Computed values

crystal & symmetry & case & method & remark & result & expt. \\
\hline
KLaCrO4 & I4mm & - & MACE-MPA-0 (machine-learned potential) & - & lowest zone-center optical phonon frequency (negative if imaginary) 45.74 cm-1 & - \\
vanadium niobium tantalum carbide (V$_{2}$Nb$_{3}$Ta$_{2}$C$_{7}$) & R3m & - & DFT (PBEsol) & - & mean density of states in a window of roughly ±0.4 eV centred on E$_{F}$ 0.412 states/eV per atom & - \\
Ge1 Ru2 Si1 & P2$_{1}$ & - & DFT (PBEsol) & - & shortest bond length from Ge to its first coordination sphere 2.430 angstrom; maximum first-shell bond length around germanium 2.993 angstrom & - \\
tungsten molybdenum selenide (WMo$_{3}$Se$_{8}$) & Pmm2 & - & GW (G₀W₀@PBEsol) & - & calculated E$_{g}$^dir 1.609 eV & - \\
BaCa2Ti3O9 & Cmmm & - & DFT (PBE) & - & calculated E$_{gap}$ 1.8 eV & - \\
thallium lithium nickel fluoride (TlLiNiF$_{4}$) & I4mm & - & DFT (PBEsol) & - & D$_{calc}$ 5.409 g/cc; average distance from each atom to its closest neighbor 2.051 angstrom; a 3.944 angstrom; c-axis lattice parameter 13.66 angstrom; average distance from the Li site to its 9 nearest neighbors 2.562 angstrom & - \\
AlB2 & P6/mmm & - & DFT (PBEsol) & - & mean density of states in a window of roughly ±0.2 eV centred on E$_{F}$ 0.125 states/eV per atom & - \\
indium gallium aluminum nitride (InGa$_{4}$AlN$_{6}$) & P3m1 & - & GFN1-xTB (tight binding) & without LO-TO splitting & highest-frequency Γ mode without LO–TO splitting 529 cm-1 & - \\
As2 In5 P3 & Cm & - & PET-OMAD-S (machine-learned potential) & - & Voigt–Reuss–Hill shear modulus 28.78 GPa; aggregate Young's modulus Y (VRH) 74.48 GPa; Poisson's ratio from the Hill-averaged bulk and shear moduli 0.294; estimated Vickers hardness (empirical correlation) 4.345 GPa; longitudinal acoustic velocity (polycrystalline average) 4.389 km s⁻¹; polycrystalline shear wave velocity 2.371 km s⁻¹ & - \\
Zn4Se3Te & Cm & - & SevenNet-0 (machine-learned potential) & - & B$_{0}$ 53 GPa & - \\
strontium niobium carbide (SrNb$_{2}$C$_{2}$) & P2/m & biaxially strained by +2% in the (010) plane & r2SCAN meta-GGA & - & calculated E$_{gap}$ 0.0 eV & - \\
3C-SiC & F-43m & +2% uniaxial strain along [001] & DFT (PBE) & without LO-TO splitting & highest-frequency Γ mode without LO–TO splitting 768 cm-1 & unstrained SiC (3C (zinc blende), F-43m): highest zone-centre phonon 797.5 cm⁻¹ (292 K, FTIR reflectance) \\
C1 N2 Nb2 Zr1 & P3m1 & - & PET-OMAD-S (machine-learned potential) & - & Voigt–Reuss–Hill shear modulus 130.8 GPa; aggregate Young's modulus Y (VRH) 337.2 GPa; stiffness matrix element C11 433.1 GPa; stiffness matrix element C12 152.3 GPa; stiffness matrix element C13 209.9 GPa; stiffness matrix element C33 381.1 GPa & - \\
hafnium tantalum nitride (HfTaN$_{2}$) & C2/m & lattice fixed to that of HfMoN$_{2}$ & DFT (PBEsol) & - & mean density of states in a window of roughly ±0.4 eV centred on E$_{F}$ 0.321 states/eV per atom & - \\
molybdenum tin platinum sulfide (MoSnPt$_{2}$S$_{8}$) & C2/m & - & DFT (PBE) & - & mean density of states in a window of roughly ±0.4 eV centred on E$_{F}$ 0.324 states/eV per atom; spin polarization ratio near the Fermi energy 47.79 %; maximum site-projected spin moment 1.466 μB & - \\
Cl1 I2 K3 & P$\bar{3}$m1 & biaxially strained by +2.4% in the (11$\bar{2}$0) plane & r2SCAN meta-GGA & without LO-TO splitting & highest-frequency Γ mode without LO–TO splitting 150 cm-1 & - \\